DFT results

formula & space group & case & theory & remark & result & measured \\
\hline
La$_{8}$Ga$_{16}$O$_{35}$Se & C2/m & - & r2SCANh & - & E$_{form}$ -2.56 eV/atom & - \\
π-germanium monosulfide & P2$_{1}$3 & - & r2SCAN+rVV10 & - & E$_{form}$ -0.26 eV/atom & GeS (orthorhombic, Pnma): formation enthalpy = -69 kJ/mol \\
BaSrGeSi3 & Pnma & - & r2SCAN meta-GGA & - & E$_{form}$ -0.48 eV/atom & - \\
Mg$_{9}$W$_{12}$(OH)$_{2}$S$_{24}$Br$_{16}$ & P3 & substitutional P impurity at the S site & r2SCAN+rVV10, against HSE06's band edges & - & acceptor CTL w.r.t. VBM 0.42 eV; ionization energy of the deepest defect level, measured from the nearer band edge 0.42 eV; classical capture barrier height in the configuration coordinate diagram 11.39 eV & - \\
ZrNi$_{4}$Ge$_{2}$ & P4$_{2}$/mnm & - & DFT-LDA & - & net magnetization 0.00 μ_B/atom & - \\
Pt$_{3}$Ag & R$\bar{3}$m & - & r2SCAN meta-GGA & - & mass density 18.39 g/cm³; signed distance to the hull of all other phases (positive above) 28 meV per atom; cohesive energy 4.99 eV/atom; Fermi-level density of states 1.01 per eV per atom & - \\
Ti2O3 & Immm & (103) surface, on: cation & r2SCAN+U & with the H2O split & H$_{2}$O adsorption energy at a metal or metalloid cation site -0.96 eV; ΔΔE_ads(H$_{2}$O − NH$_{3}$) at a metal/metalloid ion site 0.09 eV & - \\
Rb$_{8}$PbSn$_{3}$Te$_{12}$ & C2 & - & HSE06+D3 & - & E$_{form}$ -0.80 eV/atom & - \\
Li12OsMo5O24 & P1 & (10-1) surface & r2SCAN meta-GGA & may be polar & specific surface energy 0.45 J/m² & - \\
Zr$_{16}$Au$_{17}$In$_{15}$ & Fmm2 & - & r2SCAN meta-GGA & - & bulk modulus 115 GPa & - \\
(101) tetragonal diplatinum silicide surface & - & - & r2SCAN+rVV10 & - & electron work function 5.01 eV & Pt2Si (I4/mmm): work function = 5.17 eV (photoemission in ultrahigh vacuum) \\
GaTaW$_{8}$Se$_{6}$S$_{12}$ & P6$_{3}$/mmc & - & r2SCAN+rVV10 & - & shear modulus μ 30 GPa; E-modulus 73 GPa & - \\
Mo$_{2}$GeC & R$\bar{3}$m & - & r2SCAN meta-GGA & - & cell volume per atom 13.4 Å^3/atom & - \\
NiIrGa$_{2}$ & Fm$\bar{3}$m & - & r2SCAN+rVV10 & - & mass density 12.48 g/cm³; signed distance to the hull of all other phases (positive above) 71 meV per atom; cohesive energy 5.01 eV/atom; Fermi-level density of states 0.55 per eV per atom & - \\
vanadyl arsenate (VO(AsO$_{4}$)) & P2$_{1}$/c & - & derived from HSE06, and from the study of self-trapping (r2SCAN+rVV10, with the carrier's self-interaction removed), with any spin-orbit correction & - & calculated bandgap with any SOC correction, minus the depth of the electron polaron level 2.54 eV & - \\
KBaMg3As3 & P4/nmm & - & r2SCAN+rVV10 & - & mass density 3.82 g/cm³; signed distance to the hull of all other phases (positive above) 27 meV per atom; cohesive energy 3.24 eV/atom & - \\